At the DFT-PBEsol level, the (11-20) surface of SnSiGe2 (space group P3m1) (4.1 Å film, hydrogen-capped) shows a centre-to-centre vertical distance between the film's highest and lowest atoms other than hydrogen of 2.099 Å and a d_min (non-H atoms only) of 2.401 Å.
According to revPBE, As substituting for Se (next to 3 Bi) in a sheet of Bi3SbSe3Te3 (1 in 6) (remark: doubtful: it includes the strain energy of another functional's geometry) has a substitution energy of 1.42 eV.
According to PET-MAD-S 1.6 (machine-learned potential), a neutral interstitial N atom in cubic LiPt (space group Pm-3m) (platinum-rich, 32 atoms/cell) has a defect formation energy of 2.16 eV.
At the DFT-PBE level, a trigonal AsIn3NP(11-20) slab (space group P3m1) (6.1 Å thick layer) shows a CBM depth below vacuum of 4.51 eV.
According to PW91, a Ni dopant on a Co site in full-Heusler Co2GeMn (Ni doping level: 25%) (remark: doubtful: the average over energy may be far from the value at the Fermi level itself, and can even change the other way) has a spin polarisation in the vicinity of the Fermi level of 5.60 %.
At the DFT-r2SCAN level, rhombohedral Ag6InLiO4 (space group R-3m) shows a cell volume per atom of 18.0 Å³ per atom.
At the DFT-r2SCAN level, tetragonal Ni2Si2Y (space group I4/mmm) shows a cell volume per atom of 14.8 Å³ per atom. As measured, Ni2Si2Y (I4/mmm) has a volume of 14.97 Å³/atom (diffraction).
At the rSCAN level, an orthorhombic barium dichloride(010) slab (9.3 Å thick layer) (remark: doubtful: it includes the strain energy of another functional's geometry) shows a specific surface energy of 0.31 J m-2.
According to DFT-r2SCAN, a Ta dopant on a Nb site in orthorhombic MoN2Nb (space group Pmm2) (1-in-8 replacement) has a density of states within about 0.4 eV of the Fermi energy of 0.384 states/eV per atom.
According to DFT-PBE, the (010) surface of Fe2PtNi (space group C2/m) (6.7 Å film) has a total magnetic moment per atom of 1.76 Bohr magnetons per atom.
According to PET-OMat-S+D3(BJ) (machine-learned potential), a neutral vacancy on the Se sublattice (site 1 of 3) in trigonal SSe3W2 (space group P3m1) (24-atom supercell, elemental reference states) has a defect formation energy of 3.28 eV.
According to PET-MAD-S 1.6 (machine-learned potential), a rhombohedral C3Ta3Ti(11-20) slab (space group R3m) (7.7 Å thick layer) has a specific surface energy of 3.71 J m-2.
At the HSE06@PBE level, an orthorhombic CKNS(010) slab (16.4 Å thick layer) shows an ionisation energy of 6.63 eV.
At the DFT-PBEsol level, a Zr dopant on a Hf site (next to 2 C and 4 N) in tetragonal C2Hf2NTi (space group I4mm) (1-in-10 replacement) shows a substitution energy of 0.14 eV.
According to DFT (LDA), a neutral native C interstitial in orthorhombic CNTi3W (space group Imm2) (supercell of 30 atoms) has a density of states within about 0.4 eV of the Fermi energy of 0.514 states/eV per atom.
According to DFT-PBEsol, orthorhombic cesium lead tribromide (space group Pnma) has a cell parameter a of 9.677 Å, a length of lattice vector b of 4.543 Å, a length of lattice vector c of 16.64 Å, a volumetric mass density of 5.263 g/cm3, a mean nearest-neighbour (NN) spacing of 3.084 Å and a shortest interatomic distance d_min of 2.857 Å. In the lab, it shows a = 8.206, b = 8.258, c = 11.757 Å (orthorhombic perovskite, 300 K, Pbnm setting, powder XRD, on the paper's own axes) and a density of 4.86 g/cm³ (orthorhombic).
According to DFT-PBEsol, a Zn dopant on a Mg site in ilmenite-type MgMnO3 (1-in-8 replacement) has a net spin magnetic moment per cell of 0.000 μ_B and a maximum spin magnetic moment on a single atom of 2.367 μ_B.
At the DFT (LDA) level, a neutral Se vacancy (site 1 of 2) in Mo2SSeTe2 (space group P3m1) (36-atom cell) shows a calculated energy separation between the highest filled and lowest empty states of 0.000 eV.
At the DFT-PBEsol level, Ge2Bi2Te5 (space group Cm) shows a volumetric mass density of 7.079 g/cm3, a mean nearest-neighbour (NN) spacing of 2.873 Å, a cell parameter a of 13.55 Å, a length of lattice vector b of 6.098 Å, a length of lattice vector c of 9.559 Å and a lattice parameter β (conventional cell) of 134.5 degrees. In the lab, Ge2Bi2Te5 (trigonal, P-3m1) shows a density of 7.17 g/cm³ (293 K, from X-ray cell).
According to PBE+D4, a nanosheet of hexagonal gallium monosulfide (space group P-6m2) (2L) has a CBM depth below vacuum of 3.85 eV.
According to DFT-PBE, the (010) surface of VNbS4 (space group Cmmm) (12.4 Å film) (remark: doubtful: it includes the strain energy of another functional's geometry) has a specific surface energy of 0.23 J m-2.
According to DFT-HSE06, Ca4Te3Se (space group Pm-3m) has a calculated largest Eg near the Fermi energy of 2.380 eV and a calculated energy separation between the highest filled and lowest empty states of 2.380 eV.
At the MACE-MPA-0 (machine-learned potential) level, a neutral Ti-on-Ir antisite in TiIrSi2 (space group P21/m) (32-atom cell, from the pure elements) shows a defect formation energy of 0.87 eV.
At the DFT-PBE level, a trigonal LuNi3Sb3Y2(11-20) slab (space group P3m1) (6.7 Å thick layer) shows a work function φ of 3.77 eV.